Simulation summary

Measurements on NbC (Fm-3m) find a bulk modulus of 300 GPa (ultrasonic). When cubic NbC is calculated with r²SCAN, the incompressibility is 312 GPa. Measurements on CsPb2Br5 (I4/mcm) find a bulk modulus of 11.5 GPa (tetragonal layered, high-pressure diffraction). We ran LAK, Reuss's bound, as under hydrostatic pressure on tetragonal CsPb$_{2}$Br$_{5}$ (No. 140) and found that its incompressibility is 15 GPa. Measurements on ZnFe2O4 (Fd-3m) find a bulk modulus of 178 GPa (spinel, powder, 298 K, isothermal, third-order Birch-Murnaghan fit, high-pressure X-ray diffraction). When spinel ZnFe2O4 (Fd-3m) is calculated with r2SCAN0, the incompressibility is 201 GPa. As measured, FeF2 (P42/mnm) has a bulk modulus of 101 GPa (rutile, ultrasonic). When rutile FeF$_{2}$ (No. 136) is calculated with r2SCAN0, the incompressibility is 115 GPa. When K2Hg(CN)4 (Fd-3m) is calculated with SCAN, the incompressibility is 18 GPa. In experiments on NbO2 (I41/a), the bulk modulus is 235 GPa. We ran r2SCANh on α-NbO$_{2}$ and found that its incompressibility is 245 GPa. As measured, WSi2 (I4/mmm) has a bulk modulus of 222 GPa. When tetragonal WSi$_{2}$ is calculated with r²SCAN, the incompressibility is 235 GPa. When Al$_{2}$SiO$_{4}$(OH)$_{2}$ (No. 62) is calculated with MS2, the incompressibility is 163 GPa. As measured, NbIr (P4/mmm) has a bulk modulus of 301 GPa (CuAu type). We ran MS2 on CuAu-type NbIr and found that its incompressibility is 284 GPa. We ran rVV10 on half-Heusler GdPdBi and found that its incompressibility is 74 GPa. Experimentally, Ge (Fd-3m) has a bulk modulus of 77.2 GPa (diamond, 298 K). When diamond-cubic Ge (No. 227) is calculated with r²SCAN, the incompressibility is 72 GPa. When CsCl-type TmCd is calculated with r2SCAN+D4, the incompressibility is 68 GPa. As measured, TiNiSn (F-43m) has a bulk modulus of 124.9 GPa. When half-Heusler TiNiSn is calculated with HSE, the incompressibility is 141 GPa. When Na (Im-3m) is measured, the bulk modulus is 6.6 GPa (bcc, single crystal, 300 K, adiabatic). When Na (No. 229) is calculated with r2SCAN+rVV10, the incompressibility is 8 GPa. When NaI (Fm-3m) is measured, the bulk modulus is 15.1 GPa (piston volume). When rocksalt NaI is calculated with HSEsol, the incompressibility is 17 GPa. Measurements on CaMgSi2O6 (C2/c) find a bulk modulus of 114 GPa (diopside, 300 K). When diopside (CaMgSi$_{2}$O$_{6}$) (on the r2SCAN structure) is calculated with RPA (remark: Reuss's bound; only a stand-in for this quantity), the incompressibility is 118 GPa.